Calculated properties

Compound	Symmetry	Method	Result	observed
monoclinic WO$_2$F	#15	r²SCAN+U	theoretical E$_g$^dir 1.61 eV	-
trigonal CrLaTeO$_6$	#163	HSE06	theoretical E$_g$^dir 4.57 eV; theoretical band gap with SOC 4.46 eV	-
orthorhombic AlZnSbTe	#31	HSE06	theoretical E$_g$^dir 2.11 eV; density ρ 4.86 g cm⁻³; formation energy ΔE$_{cp}$ relative to the most competing phases 11 meV/atom	-
triclinic ZnCu$_2$GeTe$_2$S$_2$	#1	HSE06	theoretical E$_g$^dir 1.34 eV; density ρ 5.30 g cm⁻³; formation energy ΔE$_{cp}$ relative to the most competing phases 43 meV/atom	-
monoclinic Ca$_2$O$_2$F$_2$	#12	HSE06	theoretical E$_g$^dir 6.29 eV	-
NaAl6Sb7Te8Cl24	P1	HSE06	theoretical E$_g$^dir 2.00 eV; theoretical band gap with SOC 1.64 eV	-
In2Te2S	R3m	HSE06	theoretical E$_g$^dir 1.35 eV	-
CaRuO4	P2/c	HSE06	theoretical E$_g$^dir 1.90 eV; theoretical band gap with SOC 1.90 eV	-
rhombohedral Ga$_2$CaS$_4$	#166	HSE06	theoretical E$_g$^dir 1.75 eV; theoretical band gap with SOC 1.72 eV	Ga2CaS4 (orthorhombic, Fddd): band gap 4.2 eV
triclinic Bi$_4$O$_7$	#2	HSE06	theoretical E$_g$^dir 2.31 eV	band gap 1.82 eV (powder, UV-vis diffuse reflectance)
rhombohedral ZnCa$_4$Se$_5$	#160	HSE06	theoretical E$_g$^dir 2.51 eV; theoretical band gap with SOC 2.38 eV	-
ScBe3As3	R-3	HSE06	theoretical E$_g$^dir 1.17 eV	-
monoclinic CdCu$_2$SiTeSe$_3$	#8	HSE06	theoretical E$_g$^dir 1.38 eV	-
monoclinic PbTe$_3$	#11	HSE06	theoretical E$_g$^dir 0.62 eV	-
SrCaLaBiO6	Pc	HSE06	theoretical E$_g$^dir 4.23 eV	-
orthorhombic AlYSe$_3$	#62	HSE06	theoretical E$_g$^dir 1.38 eV	-